Computed values

r²SCAN+rVV10 predicts that monoclinic Ta$_2$Co$_7$ (No. 12) (lattice parameters set to Hf$_2$Co$_7$ values) has an average DOS within approximately ±0.2 eV of the Fermi level of 0.948 states/eV per atom, a degree of spin polarisation around E$_F$ of -44.10 % and a max. atomic spin moment m$_s$ of 1.810 μ_B. DFT-HSE06 predicts that YbScRh2Te2 (P-4m2) (+1% biaxial strain in the (001) plane, other dimensions held) has an average DOS within approximately ±0.2 eV of the Fermi level of 0.382 states/eV per atom. DFT-PBEsol predicts that trigonal AlGaN$_2$ (No. 156) (+1.2% [0001] uniaxial strain) has a mean lateral strain ε$_{lat}$ of -0.226 %. In the lab, C28H12F4N4O2S2 (P-1) shows a = 7.971, b = 11.72, c = 7.066 Å (single crystal, 298 K, single-crystal X-ray diffraction, on the paper's own axes). r²SCAN+D3(BJ) predicts that C28H12F4N4O2S2 (P-1) (at 1 GPa) has a unit-cell parameter a of 6.706 Å, a b-axis lattice constant of 7.721 Å, a length of lattice vector c of 11.39 Å, a calculated density of 1.788 g/cm³, an average nearest-neighbor distance ⟨d$_{NN}$⟩ of 1.236 Å and a minimum first-shell distance around N of 1.157 Å. DFT-PBEsol predicts that orthorhombic CuAgPtNiAl$_4$ (No. 47) has a bulk modulus B of 156 GPa. PET-OMat-S (machine-learned potential) predicts that orthorhombic MoWCu2Rh2 (Imm2) has a volume per atom of 13.9 Å³/atom. DFT-r2SCAN predicts that orthorhombic Co$_5$SnAs$_2$ (No. 71) has a ΔE$_f$ of 0.02 eV per atom. DFT-PBEsol predicts that NiCr2SnO6 (R3) (+0.75% biaxial strain in the (11-20) plane) has a volume per atom of 10.3 Å³/atom. As measured, unstrained Cu2ZnGeSe4 (phase not stated) has a band gap of 1.57 eV (300 K, direct, average or recommended value). DFT-HSE06 gives stannite copper zinc germanium selenide (+1.5% (110) biaxial strain) a theoretical band gap E$_g$ of 0.77 eV. optPBE-vdW predicts that CaCoNiSn2 (I-4m2) has a net spin moment of 0.20 μB per atom. HSE06+BSE gives monoclinic C$_2$H$_{12}$Ga$_2$N$_2$ (No. 14) (P = 0.5 GPa) an E$_b$^exc of the direct-exciton ground state of 1.175 eV, an optical gap (lowest bright exciton) of 5.005 eV and a refractive index at λ = 589 nm from the Bethe–Salpeter equation of 1.840. DFT-PBEsol gives y-yttrium disilicate (shear strain of +2.25% between the [001] and [010] directions) a theoretical minimum vertical band gap of 5.284 eV. DFT (LDA) gives trigonal PbCdS$_2$ (No. 156) (lattice parameters set to PbCdSe$_2$ values) a theoretical minimum vertical band gap of 1.345 eV. DFT (LDA) gives hexagonal ZrNbC$_2$ (No. 187) (P = 5 GPa) a theoretical band gap E$_g$ of 0.00 eV. DFT-r2SCAN predicts that Zr4Fe7Ge6 (Im-3m) (+1.5% biaxial strain in the (001) plane) has a volume per atom of 15.5 Å³/atom. DFT-r2SCAN predicts that trigonal Ti$_3$Ru$_3$C$_4$ (No. 156) has a calculated density of 6.660 g/cm³, an average nearest-neighbor distance ⟨d$_{NN}$⟩ of 2.041 Å, a unit-cell parameter a of 3.210 Å, a length of lattice vector c of 13.83 Å and an avg. 1NN shell distance (Ru site) of 2.179 Å.